First-principles data

compound & symmetry & system & expt. & method & remark & result \\
\hline
Fe₈Co₄SiGe₃ & No. 215 & - & - & AM05 & - & DOS within ~0.4 eV of E_F 0.702 states/eV per atom; degree of spin polarisation around E_F -7.16 %; largest local magnetic moment (spin contribution) 2.688 μB \\
CoPt & R-3m & at 9 GPa & - & PBEsol+DMFT & - & long-time d-shell moment in the paramagnet (maximum over sites) 1.284 μB; maximum equal-time d-shell moment 1.780 μB; effective mass enhancement 2.985 \\
PS3F & Pc & - & - & PBEsol+D3(BJ) & - & direction-averaged hole mass m_h (harmonic mean) 1.442 m_e \\
Sr₂Os₄GeP₃ & No. 38 & - & - & MACE-MPA-0 (machine-learned potential) & without LO-TO splitting & highest phonon wavenumber at q = 0 (without LO–TO splitting) 331 cm-1 \\
TiMnFePt & No. 47 & - & - & MACE-MPA-0 (machine-learned potential) & doubtful: it relaxed to a cell whose proportions differ from the given one's by over 8% & lowest ω_opt(Γ) (< 0 if imaginary) 138.9 cm-1 \\
Mg2HfGa & P4/mmm & - & - & MACE-MPA-0 (machine-learned potential) & - & Hill-averaged shear modulus G_H 46.79 GPa; isotropic Young's modulus in the Voigt–Reuss–Hill (VRH) scheme 113.4 GPa; elastic modulus C11 105.4 GPa; elastic modulus C12 56.97 GPa; elastic modulus C13 41.39 GPa; elastic modulus C33 102.2 GPa \\
zirconium(IV) sulfide & No. 194 & - & ZrS2 (1T octahedral layered, P-3m1): band gap = 1.68 eV & HSE06+D3(BJ) & - & calculated band gap E_g 0.75 eV \\
Ti₃Pd₄Si₄ & No. 71 & - & - & LDA & - & calculated band gap E_g 0.00 eV \\
Rb₂CaPbBr₆ & No. 225 & - & - & vdW-DF-cx & - & electron effective mass m* 0.43 m_e \\
Ba3Sc2HfO9 & P-3m1 & - & - & SevenNet-0 (machine-learned potential) & without LO-TO splitting & highest phonon wavenumber at q = 0 (without LO–TO splitting) 665 cm-1 \\
C₂₂H₂₄S₂ & No. 2 & - & - & r²SCAN+rVV10 & - & electron effective mass m* 3.29 m_e \\
AgH₄WNSe₄ & No. 82 & - & - & TASK & - & strong optical absorption onset E_onset at 10 μm⁻¹ 2.080 eV; R(589 nm) 31.80 %; 589 nm refractive index 3.484; extinction coefficient at 589 nm 0.572; 193 nm refractive index 1.579; extinction coefficient at 193 nm 1.221 \\
Nb₅Te₂ & No. 139 & - & - & LDA & doubtful: it includes the strain energy of another functional's geometry & formation energy -0.21 eV per atom \\
Cu₂Ga₂S₅ & No. 194 & - & - & mBEEF & doubtful: it includes the strain energy of another functional's geometry & formation energy -0.40 eV per atom \\
ZrTiSnSe₆ & No. 156 & - & - & HSE06 & doubtful & calculated direct gap E_g,dir 1.034 eV \\
C4H2N2Te4 & P21/c & at 4.5 GPa & - & LDA & - & calculated band gap E_g 0.00 eV \\